DFT results

Calculations on h-BN (+3% axial strain along [0001] at fixed cross-section) with optB88-vdW (remark: doubtful) yield a harmonic average of the effective mass of holes over crystal directions of 1.037 mₑ.

Calculations on Cs2CuBiCl6 (cesium copper bismuth chloride) (space group Fm-3m, cubic) (under 4 GPa) with GGA-PBE yield a mean atomic volume of 27 Å³ per atom.

With r²SCAN+rVV10, we obtain for B2NSb (space group Amm2, orthorhombic) a calculated energy band gap of 0.0 eV.

With GGA-PBE, we obtain for PbSnSeTe (space group P4/mmm) a mean atomic volume of 32 Å³ per atom.

Calculations on KP2Sb (space group Fd-3m, cubic) with r2SCAN meta-GGA yield a density of electronic states g(E) within roughly 0.2 eV on either side of the Fermi level of 0.931 states/eV per atom.

With HSE06@PBE, we obtain for ordered Hf0.5Zr0.5Se2 (space group P-4m2, tetragonal) a calculated energy band gap of 1.1 eV.

With GGA-PBE, we obtain for TaMoC2 (tantalum molybdenum carbide) (space group P-3m1, trigonal) (remark: without LO-TO splitting) a highest phonon wavenumber at q = 0 (without LO–TO splitting) of 647 cm⁻¹.

Calculations on cubic Heusler GaMn3 (using the Ru3Ga cell parameters) with r2SCAN meta-GGA yield a density of electronic states g(E) within roughly 0.2 eV on either side of the Fermi level of 0.859 states/eV per atom, a mean Fermi speed of 3.507 10⁵ m/s, a spin polarization near E_F of -51.26 % and a largest on-site spin moment of 3.681 Bohr magnetons. Experimentally, unstrained GaMn3 (I4/mmm) has an ordered moment of 2 μB (powder, for Mn, neutron diffraction).

Calculations on delafossite CoO2Pd (space group R-3m, rhombohedral) with GGA-PBE yield a mean atomic volume of 11 Å³ per atom.

Calculations on ordered Sn0.75Si0.25O2 (space group P3m1, trigonal) with rigid-ion Morse (force field) yield a mean atomic volume of 26 Å³ per atom.

Calculations on Cl3NbO (space group P42/mnm, tetragonal) with HSE06@PBE yield a calculated energy band gap of 4.0 eV.

With GGA-PBE, we obtain for ordered Cd0.8Zn0.2Se0.8Te0.2 (space group R3m, rhombohedral) a length of lattice vector a of 4.375 Å, a c-axis lattice parameter of 53.87 Å, a density of 5.347 g/cm³, a ⟨d_NN⟩ of 2.644 Å, a shortest Cd–X distance (X in the first shell) of 2.671 Å and a distance from Cd to its farthest first-shell neighbor of 2.847 Å.

With GGA-PBEsol, we obtain for pyrochlore Cd2O7Re2 a density of electronic states g(E) within roughly 0.4 eV on either side of the Fermi level of 0.593 states/eV per atom, a spin polarization near E_F of -4.43 % and a largest on-site spin moment of 0.373 Bohr magnetons.

With PET-OMat-S (machine-learned potential), we obtain for Ge5Si2Sn5 (space group Cm, monoclinic) a mean atomic volume of 28 Å³ per atom.

With GGA-PBE, we obtain for V2WNb2C5 (vanadium tungsten niobium carbide) (space group R-3m, rhombohedral) a density of electronic states g(E) within roughly 0.2 eV on either side of the Fermi level of 0.532 states/eV per atom.

Calculations on ordered Sn0.3125Ge0.0625Si0.625 (space group P2, monoclinic) (+2% biaxial strain parallel to (100)) with GFN1-xTB (tight binding) yield a mean atomic volume of 25 Å³ per atom.

Calculations on HfZr2Ta2N5 (hafnium zirconium tantalum nitride) (space group R-3m, rhombohedral) with WC yield a calculated energy band gap of 0.0 eV.

Calculations on CrO6Te (space group P4/mbm, tetragonal) with PET-OMat-S (machine-learned potential) yield a mean atomic volume of 13 Å³ per atom.

With DFT-LDA, we obtain for B2N6Sc3Y (space group Cm, monoclinic) (-1% biaxial strain parallel to (100)) a harmonic average of the effective mass of holes over crystal directions of 1.472 mₑ.

Calculations on AgCuSnSe3 (silver copper tin selenide) (space group Cm, monoclinic) with GGA-PBEsol yield a length of lattice vector a of 13.60 Å, a cell parameter along the b axis of 4.146 Å, a c-axis lattice parameter of 5.825 Å, a density of 5.883 g/cm³, a ⟨d_NN⟩ of 2.448 Å and a β (conventional cell) of 115.1 deg.

Calculations on YCl3 (yttrium chloride) (space group P63/m, hexagonal) with GGA-PBEsol yield an electron effective mass of 1.16 mₑ.

With r2SCAN meta-GGA, we obtain for sulvanite Cu3NbS4 (space group P-43m, cubic) (ε_[001] = +2%, uniaxial) a mean atomic volume of 21 Å³ per atom. Measurements on unstrained Cu3NbS4 (P-43m) find a volume of 20.80 Å³/atom (294 K, diffraction).

Calculations on ordered In0.5Al0.5Sb (space group P3m1, trigonal) (ordering with P3m1 symmetry, 17% of pairs unlike) with revTPSS (remark: doubtful: it includes the strain energy of another functional's geometry) yield an E_rel (reference: P3m1 ordering, 33% unlike pairs) of 0.838 meV per atom.

With GGA-PBE, we obtain for CNZr2 (space group P4/mmm, tetragonal) (ε_[001] = -3%, uniaxial) a density of electronic states g(E) within roughly 0.2 eV on either side of the Fermi level of 0.245 states/eV per atom, a mean Fermi speed of 8.146 10⁵ m/s, an E(ε) − E(0) of 18.18 meV per atom and a longitudinal stress in uniaxial tension (+) or compression (−) of -16.34 GPa.

Calculations on Ti5TaC6 (space group C2/m) with GGA-PBE yield a density of electronic states g(E) within roughly 0.4 eV on either side of the Fermi level of 0.211 states/eV per atom.

Calculations on Mn3Ge (space group Pm-3m) with revTPSS yield a density of electronic states g(E) within roughly 0.2 eV on either side of the Fermi level of 1.177 states/eV per atom, a mean Fermi speed of 1.814 10⁵ m/s, a spin polarization near E_F of 14.45 % and a largest on-site spin moment of 1.921 Bohr magnetons. Experimentally, Mn3Ge (Pm-3m) has an ordered moment of 0.87 μB (powder, for Mn, saturation magnetisation per Mn).

With r2SCAN meta-GGA, we obtain for ordered Rb0.5Li0.5TaO3 (space group R32, rhombohedral) (using the KLiTa2O6 cell parameters) an electron effective mass of 0.49 mₑ.

With GGA-PBE, we obtain for intermetallic Ag2Au7Sn2Bi (space group P3m1, trigonal) (using the Ag2Cu7Sn2Bi cell parameters) a ⟨d_NN⟩ of 2.732 Å and an Au-site bond length averaged over the 14 nearest neighbours of 2.958 Å.

Calculations on an isolated sheet of ordered ReS1.5Se0.5 with DFT-LDA (remark: doubtful) yield a work function φ of 4.5 eV.

With GGA-PBE, we obtain for MgTe (space group F-43m) an electron effective mass of 0.17 mₑ.

With GGA-PBE, we obtain for TaCrN2 (space group P-6m2) an E_f of -0.7 eV/atom.

With GGA-PBEsol, we obtain for BrCs3I2 (space group P4/mmm, tetragonal) (+0.5% biaxial strain parallel to (001)) a length of lattice vector a of 4.444 Å, a c-axis lattice parameter of 13.26 Å, a density of 4.642 g/cm³, a ⟨d_NN⟩ of 3.821 Å, a shortest Br–X distance (X in the first shell) of 3.761 Å and a distance from Br to its farthest first-shell neighbor of 3.761 Å.